First-principles data

formula	space group	system	measured	theory	remark	result
ZrTiN2	R-3m	(10-10) surface, 5.4 Å film	-	DFT (PBE)	-	work function 3.80 eV
GeSi3	P21/m	(010) surface, 7.8 Å film, hydrogen-capped	-	hybrid DFT (HSE06)	-	ionization energy 5.27 eV
orthorhombic ordered RuP₀.₅As₀.₅ (010) surface	Pmc2₁	13.0-Å-thick slab	-	DFT (PBE)	-	mean distance to the nearest neighbour 2.296 Å; distance between the film's outermost nuclei 11.69 Å; shortest distance between two atoms 2.197 Å
monoclinic NaLi₂Rh₃O₆	C2/m	-	-	DFT (PBE)	-	shear modulus (Hill average) 54.08 GPa; Young's modulus (Hill average) 140.9 GPa; highest zone-centre vibration of the computed cell 544.2 cm⁻¹; energy of mixing from NaRhO2 and LiRhO2 in the R-3m structure 15.87 meV/atom; Poisson's ratio (Hill average) 0.302; longitudinal speed of sound in a polycrystal 5.656 km/s
tetragonal LaAu₂Si₂	I4/mmm	In_Si, -1% (001) epitaxial strain, dopant fraction 1/10	-	DFT (PBEsol)	-	density of states within about 0.4 eV of the Fermi level 0.275 states/eV per atom
rhombohedral ScAlCTe	R3m	neutral V_Sc, 28-atom supercell, referenced to the pure elements	-	PET-OMat-S (machine-learned potential)	-	defect formation energy 5.88 eV
Al2PSb	R3m	neutral P-on-Al antisite (next to 3 P and 1 Sb), 28-atom cell	-	DFT (PBE)	-	computed widest gap near the Fermi level 0.470 eV; computed gap between filled and empty levels 0.470 eV
MgAl2S4	R-3m	sheet, 1 layer	-	PBE+D3(BJ)	-	cleavage energy 0.28 J/m2
orthorhombic MoNi₃ (100) surface	Pmmn	8.5-Å-thick slab	-	DFT (PBE)	-	surface energy 2.23 J/m2
orthorhombic ordered NiGe₀.₅Si₀.₅ (010) surface	Pmc2₁	16.9-Å-thick slab	-	BLYP	-	density of states within about 0.2 eV of the Fermi level 0.418 states/eV per atom
orthorhombic Pb₃Se₂Te (100) surface	Immm	4.5-Å-thick slab	-	DFT (PBE)	doubtful: the k-mesh, or the interpolation on it, may be too coarse	surface energy 0.16 J/m2
monoclinic AgAsO₂ (001) surface	C2	6.3-Å-thick slab	-	DFT (PBEsol)	-	mean distance to the nearest neighbour 1.898 Å; distance between the film's outermost nuclei 3.915 Å; shortest distance between two atoms 1.713 Å
rock salt zirconium carbide (001) surface	Fm3̄m	11.7-Å-thick slab	ZrC (Fm-3m): mean surface energy = 0.9 J/m²	DFT (LDA)	doubtful: it includes the strain energy of another functional's geometry	surface energy 2.03 J/m2
monoclinic In₂Ga₃BAl₂P₈	Pm	-	-	DFT (r2SCAN)	-	computed band gap 1.04 eV
α-tin monoxide	P4/nmm	sheet, 2L	-	PBE+D3(BJ)	-	mean distance to the nearest neighbour 2.244 Å; height between the outermost atoms 7.163 Å; mean spacing of the layers 4.813 Å
tetragonal La₂Rh₂Cd (100) surface	P4/mbm	11.4-Å-thick slab	-	DFT (r2SCAN)	doubtful: it includes the strain energy of another functional's geometry	surface energy 1.01 J/m2
MgZnO2	Cmmm	(100) surface, 15.5 Å film	MgZnO2 (alloy, P63mc): band gap = 4.5 eV (film)	DFT (PBE)	-	computed band gap 0.00 eV
hcp ruthenium	P6₃/mmc	-	volume = 13.55 Å³/atom (diffraction)	DFT (PBEsol)	-	volume 13.3 Å³/atom
c-silicon (001) surface	-	film thickness: 4.1 Å, termination: H	-	DFT (PBE)	-	distance between the film's outermost nuclei other than H 2.682 Å; shortest distance between two atoms other than H 2.355 Å
Sb2SSeTe	R3m	P substituting for S, under -1.5% of biaxial strain in the (0001) plane, 1 in 7	-	DFT (LDA)	-	substitution energy 1.31 eV
orthorhombic BeNi₃Al₂	Cmmm	-	-	MACE-MPA-0 (machine-learned potential)	-	volume 11.1 Å³/atom
cubic Rb₂OsBr₆	Fm3̄m	-	-	CHGNet 0.3.0 (machine-learned potential)	-	volume 34.4 Å³/atom
trigonal TaMoS₃Te	P3m1	neutral V_S (site 3 of 3), 24-atom supercell, referenced to the pure elements	-	SevenNet-0 (machine-learned potential)	doubtful: it includes the strain energy of another functional's geometry	defect formation energy 2.62 eV
ordered Sn₀.₅Si₀.₅O₂	-	(010) film, ~10 Å slab cut parallel to {110} of the tetragonal parent structure, with Se occupying the outermost O sites	-	DFT (PBE)	-	density of states within about 0.2 eV of the Fermi level 0.151 states/eV per atom
monoclinic InGa₅Te₅Se	Cm	-	-	DFT (LDA)	-	hole mass (harmonic mean over directions) 0.290 m_e
orthorhombic ordered Ta₀.₅Nb₀.₅As₀.₅P₀.₅ (010) surface	Imm2	3.4-Å-thick slab	-	DFT (PBE)	-	electron affinity 4.75 eV
C14 Mg2Y	P63/mmc	neutral Y-on-Mg antisite (site 2 of 2), 36-atom cell, Y-rich	-	DFT (PBEsol)	-	defect formation energy 0.36 eV
beta-Sn	I41/amd	(001) surface, 12.1 Å film	Sn (I41/amd): mean surface energy = 0.685 J/m² (in Sn vapour, wire stretching)	MACE-MPA-0 (machine-learned potential)	-	surface energy 0.42 J/m2
B6C3SeS2	-	sheet	-	hybrid DFT (HSE06)	doubtful	electron affinity 3.13 eV
monoclinic ordered Sn₀.₅Ge₀.₅Te₀.₂₅Se₀.₇₅	Cm	-	-	DFT (r2SCAN)	-	hole mass (harmonic mean over directions) 0.236 m_e
orthorhombic MoReS₂Te₂	Imm2	W_Mo, sublattice concentration 1/4	-	r2SCAN+D3(BJ)-ATM	-	density of states within about 0.4 eV of the Fermi level 0.388 states/eV per atom
AlIn3Se4	P1	sheet, 4 layers	-	DFT (LDA)	doubtful	electron affinity 4.24 eV